Y3Ru2Pt [P4/mmm] / PBEsol+DMFT / largest long-lived d-shell local moment in the paramagnetic state: 0.075 Bohr magnetons / largest equal-time local magnetic moment of any d shell: 1.439 Bohr magnetons / mass enhancement factor: 1.077
HfTiSe2Te2 [P2/m] / r2SCAN-L (remark: doubtful: it includes the strain energy of another functional's geometry) / formation energy: -1.1 eV per atom
CaAu [Cmcm] / LDA / atomic volume: 24 Å³ per atom
barium titanium oxide [Amm2], +1.5% shear strain between [010] and [001] / RS-DDH / calculated band gap: 3.9 eV; vs expt.: unstrained BaTiO3 (P4mm): band gap = 3.2 eV
SrAgZn [Imm2] / PET-OMAD-S (machine-learned potential) (remark: without LO-TO splitting) / ω_max(Γ): 145 1/cm
Cu2TiSnO6 [Pmm2] / r2SCAN+D3(BJ) (remark: not the ground state) / largest atomic spin magnetic moment: 0.688 Bohr magnetons
MoGa3 [Pm-3m] / r2SCAN / volumetric mass density: 8.257 g/cm^3 / average nearest-neighbor distance: 2.789 angstrom / length of lattice vector a: 3.944 angstrom / mean bond length between the Ga site and its 12 nearest neighbours: 2.789 angstrom
TiMo3B4 [Pmm2] / r2SCAN+SOC / formation energy: -0.7 eV per atom
Cr3MnSn2 [P4mm] / r2SCAN / atomic volume: 14 Å³ per atom
MgIn2TiO6 [R3] / PBEsol / static relative permittivity: 18
wurtzite AlN [P63mc], -2.4% biaxial strain in the (11-20) plane / HSE06+BSE / refractive index at λ = 589 nm from the Bethe–Salpeter equation: 2.193; vs expt.: unstrained AlN (P63mc): refractive index = 2.11 (at 1550 nm, 300 K)
cuprous chromite [Cmcm], at 4.5 GPa / HSE06 / calculated band gap: 3.2 eV; vs expt.: CuCrO2 (R-3m) at ambient pressure: band gap = 3.2 eV